Computed values

Crystal  Space group  Case  Method  Remark  Result  measured
NiScMg  I4mm, no. 107  -  DFT-PBEsol  -  bulk modulus B 67 GPa  -
1T-VSe<sub>2</sub>  P-3m1, no. 164  -  BEEF-vdW  doubtful: it relaxed to a cell whose proportions differ from the given one's by over 8%  D(E) averaged from about 0.4 eV below to about 0.4 eV above E<sub>F</sub> 0.671 states/eV per atom; spin polarization near the Fermi level 27.82 %; largest on-site spin moment 0.867 μ_B  -
NbZrGe<sub>2</sub>Sb<sub>2</sub>  P4mm, no. 99  -  rev-vdW-DF2  -  formation enthalpy -0.42 eV/atom  -
ZnLi<sub>2</sub>Si  F-43m, no. 216  -  PET-OMat-S (machine-learned potential)  -  V/N 13.8 Å³/atom  ZnLi2Si (P-3m1): volume = 16.06 Å³/atom (diffraction)
Al<sub>2</sub>BaO<sub>4</sub>  C2, no. 5  -2.4% uniaxial strain parallel to [001]  rigid-ion Morse (force field)  -  V/N 14.5 Å³/atom  unstrained Al2BaO4 (P6322): volume = 14.88 Å³/atom (diffraction)
NiRu<sub>2</sub>Y<sub>3</sub>  P4/mmm, no. 123  -  PET-OMat-S (machine-learned potential)  -  arithmetic mean of the Voigt and Reuss shear moduli 39.00 GPa; E<sub>VRH</sub> 103.3 GPa; elastic stiffness c11 180.3 GPa; elastic stiffness c12 56.92 GPa; elastic stiffness c13 63.49 GPa; elastic stiffness c33 158.1 GPa  -
ZnBeGe<sub>2</sub>As<sub>4</sub>  I-4, no. 82  -0.5% uniaxial strain parallel to [110]  WC  -  V/N 21.0 Å³/atom  -
Rb<sub>2</sub>TeBr<sub>4</sub>I<sub>2</sub>  C2/m, no. 12  -  DFT-PBEsol  -  ε<sub>s</sub> 9.0  -
GdGa3O6  R3  -1.2% uniaxial strain along [0001]  DFT (r2SCAN)  without LO-TO splitting  highest Γ-point phonon frequency 701 cm^-1  -
In5GaP4Bi2  P3m1  -  DFT (LDA)  doubtful: it includes the strain energy of another functional's geometry  formation enthalpy -0.04 eV/atom  -
ordered LiNbSe<sub>1.5</sub>Te<sub>0.5</sub>  P3m1, no. 156  -  MS2  -  V/N 19.1 Å³/atom  -
Sr<sub>2</sub>GeO<sub>4</sub>  P2<sub>1</sub>/m, no. 11  -  PET-MAD-S 1.6+D3(BJ) (machine-learned potential)  -  E − E(P21/c) 70.76 meV per atom  -